First-principles data

We ran DFT (PBEsol) on the (0 1 0) CoNi₂Pt₂ surface (#44) (thickness t = 3.6 Å) and found that its ⟨dNN⟩ is 2.387 angstrom, its slab thickness between the outermost nuclei is 3.303 angstrom and its separation of the closest pair of atoms is 2.294 angstrom.
When O₇SiY₂Zr (#8) is calculated with DFT-LDA, the lattice parameter along the a axis is 6.785 angstrom, the b lattice parameter is 9.038 angstrom, the c-axis lattice parameter is 5.145 angstrom, the theoretical density is 4.381 g cm⁻³, the ⟨dNN⟩ is 1.847 angstrom and the mean Zr–neighbor distance (4 nearest neighbors) is 1.960 angstrom.
When ordered GaP₀.₄As₀.₆ (#44) is calculated with PBEsol+D3(BJ), the electron band mass is 0.06 m₀.
We ran DFT (PBE) on the (0 0 1) ReSTe surface (#216) (thickness t = 10.2 Å) and found that its ⟨dNN⟩ is 2.472 angstrom, its slab thickness between the outermost nuclei is 8.262 angstrom and its separation of the closest pair of atoms is 2.287 angstrom.
When BaGeScSi (#38) is calculated with MACE-MPA-0 (machine-learned potential), the formation energy is -0.5 eV/atom.
We ran DFT (PBEsol) on BaTl2 (P63/mmc) and found that its V/N is 33 Å³/atom.
When an atomically thin sheet of ordered Sn₀.₇₅Ge₀.₂₅SSe (#156) (1 monolayer) is calculated with PBE+D3(BJ) (remark: doubtful), the ionization energy is 6.2 eV.
We ran DFT (PBEsol) on IrCu (P-6m2) and found that its D(E) averaged from about 0.2 eV below to about 0.2 eV above EF is 1.184 states/eV per atom and its average Fermi velocity is 3.001 10⁵ m/s.
We ran optB88-vdW on an atomically thin sheet of MoSe₄Ta (#8) (1 monolayer) and found that its E_vac − EF is 5.6 eV.
When ordered Ga₀.₆Al₀.₄As₀.₈Sb₀.₂ (#44) is calculated with PET-OMAD-S (machine-learned potential), the V/N is 24 Å³/atom.
We ran DFT (PBEsol) on neutral V_{N} in CNTi₂ (#123) (32-atom supercell, elemental reference states) and found that its ΔEf is 3.0 eV.
We ran PET-MAD-S 1.6+D3(BJ) (machine-learned potential) on I₂Te₂Th (#12) and found that its V/N is 41 Å³/atom. Measurements on it find a volume of 39.44 Å³/atom (diffraction).